First-principles data

## Y₃Al₂InN₆ (P31m, no. 157)
PBEsol results
average volume per atom: 14.8 Å³ per atom

## ordered Ga₀.₈₇₅Al₀.₁₂₅P (P4̄m2, no. 115)
PET-OMat-S (machine-learned potential) results
remark: without LO-TO splitting
highest Γ-point phonon frequency: 451 1/cm

## FePtNi₂ (Pmma, no. 51), (100) plane strained biaxially by +3%
EAM (force field) results
energy difference ΔE with respect to the unstrained lattice: 17.10 meV atom⁻¹
average in-plane stress (tensile positive): 7.605 GPa

## Pr₂CuO₄ (I4/mmm, no. 139)
revTPSS results
magnetic moment: 0.50 Bohr magnetons per atom

## AgO (P2₁/c, no. 14)
HSE06@PBE results
remark: doubtful: the step to a band edge, which was taken from another method's bands, may not hold here
theoretical band gap: 0.59 eV
experimental value: band gap 0.7 eV (monoclinic)

## Y₂InGaO₆ (P6̄m2, no. 187)
r2SCAN results
electron band mass: 0.40 m₀

## NbVN₂ (Pmm2, no. 25)
AM05 results
density of states within about 0.2 eV of the Fermi energy: 0.137 states/eV per atom

## Al
LDA results
isotropic aggregate VS: 3.296 km/s
elastic Debye temperature θD: 438.1 K
experimental value: transverse speed of sound 3.04 km/s (polycrystal, 295 K), Debye temperature 428 K (low-temperature value)

## Cd4Te3Se (P-43m), +1.8% shear strain between [001] and [110]
PBE results
theoretical direct gap Eg,dir: 0.572 eV

## ordered InP₀.₇₅As₀.₂₅ (Cm, no. 8), (010) plane strained biaxially by -1%
HSE06@PBE results
theoretical band gap: 1.07 eV

## C, nanosheet, -0.8% equibiaxial in-plane strain
PET-OMat-S (machine-learned potential) results
energy difference ΔE with respect to the unstrained lattice: 4.347 meV atom⁻¹
mean in-plane 2D stress (positive = tensile): -3.350 N/m

## MnAs (F-43m)
PBEsol results
average volume per atom: 20.9 Å³ per atom
experimental value: MnAs (Pnma): volume 16.73 Å³/atom (diffraction)